{"formula": "FrAsSe3", "sg": "P21", "case": "neutral Se-on-As antisite, 30-atom cell, from the pure elements", "xc": "DFT-HSE06", "remark": "doubtful: it includes the strain energy of another functional's geometry", "formation energy [eV]": 1.19}
{"formula": "Ta2W2S7Te", "sg": "P1", "case": "neutral Ta vacancy defect (Vac_Ta) (6-fold site), 24 atoms per supercell", "xc": "rVV10", "remark": "doubtful: it relaxed to a cell whose proportions differ from the given one's by over 8%", "density of states within about 0.4 eV of the Fermi level [states/eV per atom]": 0.450}
{"formula": "Na2AgCl3", "sg": "C2/m", "xc": "DFT-PBEsol", "bulk modulus [GPa]": 34}
{"formula": "Zn6S5Te(100) surface", "sg": "C2", "case": "5.8 Å thick layer", "xc": "DFT-HSE06", "theoretical smallest direct gap [eV]": 2.925}
{"formula": "CuCoSi", "sg": "P-62m", "xc": "LAK", "density of states within about 0.4 eV of the Fermi level [states/eV per atom]": 0.354}
{"formula": "GeSbTe3", "sg": "R3m", "case": "sheet, 2 layers", "xc": "rVV10", "remark": "doubtful", "density of states within about 0.2 eV of the Fermi level [states/eV per atom]": 0.613}
{"formula": "SrMn2F6", "sg": "P-31m", "case": "(10-11) surface, 14.0 Å film", "xc": "optB88-vdW", "largest spin moment on one atom [μB]": 4.614}
{"formula": "La4Ni4Fe3RuAl8", "sg": "I-42m", "xc": "SevenNet-l3i5 (machine-learned potential)", "bulk modulus [GPa]": 97}
{"formula": "TiIrAl2(100) surface", "sg": "I-4m2", "case": "7.8 Å thick layer", "xc": "PET-OMAD-S (machine-learned potential)", "surface energy [J/m²]": 1.80}
{"formula": "HfMoN2(010) surface", "sg": "Pnma", "case": "6.0 Å thick layer", "xc": "r2SCAN+SOC", "remark": "doubtful: it includes the strain energy of another functional's geometry", "surface energy [J/m²]": 2.38}
{"formula": "titanium ditelluride", "sg": "R-3m", "case": "2D slab, layer number N = 1", "observed": "TiTe2 (1T-CdI2 type, P-3m1): work function 5.5 eV ((001) face, very-low-energy electron diffraction)", "xc": "HSE06+D3(BJ)", "remark": "doubtful", "work function [eV]": 4.75}
{"formula": "B19 TiAu", "case": "Hf substituting for Ti (Hf_Ti), 1-in-16 replacement", "xc": "DFT-r2SCAN", "density of states within about 0.4 eV of the Fermi level [states/eV per atom]": 0.742, "spin polarisation near the Fermi level [%]": 19.96, "net spin moment of the cell [μB]": 17.3, "largest spin moment on one atom [μB]": 1.034}
{"formula": "ScGaAl2N4", "sg": "Cmmm", "case": "Si substituting for Ga (Si_Ga), 1-in-4 replacement", "xc": "RS-DDH", "theoretical gap between filled and empty levels [eV]": 0.000}
{"formula": "CrAl3(0001) surface", "sg": "P6_3/mmc", "case": "4.5 Å thick layer", "xc": "PBEsol+SOC", "work function [eV]": 4.40}
{"formula": "MnAu2Ag(100) surface", "sg": "I-4m2", "case": "8.0 Å thick layer", "xc": "DFT-PBEsol", "surface energy [J/m²]": 1.38}
{"formula": "K2Pd3Te4(001) surface", "sg": "Fmmm", "case": "13.5 Å thick layer", "xc": "GW (G0W0@r2SCAN)", "theoretical band gap [eV]": 1.49}